YWN3 (R3c, #161), pressure: 5 GPa | r2SCAN (remark: without LO-TO splitting) | highest phonon wavenumber at q = 0 (without LO–TO splitting): 1009 cm-1
K2CaSn2S4 (C2/m), +1.2% biaxial strain in the (100) plane | r2SCAN (remark: without LO-TO splitting) | highest phonon wavenumber at q = 0 (without LO–TO splitting): 316 cm-1
CuYTe2 (R3m, #160) | rVV10 (remark: without LO-TO splitting) | highest phonon wavenumber at q = 0 (without LO–TO splitting): 216 cm-1
Rb3Ag3Sb2 (R-3m, #166), same cell size and shape as Cs3Ag3Sb2 | r2SCAN (remark: without LO-TO splitting) | highest phonon wavenumber at q = 0 (without LO–TO splitting): 186 cm-1
FrLuS2 (P63/mmc, #194) | r2SCAN (remark: without LO-TO splitting) | highest phonon wavenumber at q = 0 (without LO–TO splitting): 286 cm-1
In3AsS2 (Immm, #71) | PBEsol (remark: without LO-TO splitting) | highest phonon wavenumber at q = 0 (without LO–TO splitting): 212 cm-1
HfRuTiSi2 (I-4m2, #119) | MACE-MPA-0 (machine-learned potential) (remark: without LO-TO splitting) | highest phonon wavenumber at q = 0 (without LO–TO splitting): 467 cm-1
LuBi2O4Cl (P4/mmm, #123), same cell size and shape as SmBi2O4Cl | r2SCAN (remark: without LO-TO splitting) | highest phonon wavenumber at q = 0 (without LO–TO splitting): 541 cm-1
cadmium(II) selenide (P42/mnm, #136), applied [110]–[001] shear of +2.4% | HSE12 (remark: without LO-TO splitting) | highest phonon wavenumber at q = 0 (without LO–TO splitting): 192 cm-1
Ba2MgCdZn2Se6 (C2/m, #12), (010) in-plane biaxial strain of +1.6%, no out-of-plane cell relaxation | PBEsol (remark: without LO-TO splitting) | highest phonon wavenumber at q = 0 (without LO–TO splitting): 234 cm-1
barium aluminum tantalate (Fm-3m, #225), pressure: 8 GPa | LDA (remark: without LO-TO splitting) | highest phonon wavenumber at q = 0 (without LO–TO splitting): 842 cm-1
M'-type yttrium orthotantalate, (100) biaxial strain, ε = -2% | r2SCAN (remark: without LO-TO splitting) | highest phonon wavenumber at q = 0 (without LO–TO splitting): 821 cm-1; vs observed: unstrained YTaO4 (M' (modified monoclinic), P2/c): highest zone-centre phonon = 818 cm⁻¹ (powder, Raman-active modes only, Raman spectroscopy)
Li3PS3 (R3m, #160) | PBEsol (remark: without LO-TO splitting) | highest phonon wavenumber at q = 0 (without LO–TO splitting): 441 cm-1
Sn2PtS4Se2 (C2/m, #12) | PET-OMat-S+D3(BJ) (machine-learned potential) (remark: without LO-TO splitting) | highest phonon wavenumber at q = 0 (without LO–TO splitting): 328 cm-1
In2ZnSnN4 (Pm, #6) | r2SCAN (remark: without LO-TO splitting) | highest phonon wavenumber at q = 0 (without LO–TO splitting): 625 cm-1
α-quartz germanium oxide, (0001) biaxial strain, ε = -1.5% | r2SCAN (remark: without LO-TO splitting) | highest phonon wavenumber at q = 0 (without LO–TO splitting): 941 cm-1; vs observed: unstrained GeO2 (P3121): highest zone-centre phonon = 960 cm⁻¹ (Raman)